First-principles data

Formula; Space group; observed; Functional; E_form [eV atom⁻¹]
Ga2 Y1; P6/mmm; formation enthalpy = -204 kJ/mol, or -0.706 eV per atom (give or take 0.024, by direct synthesis calorimetry); vdW-DF2; -0.5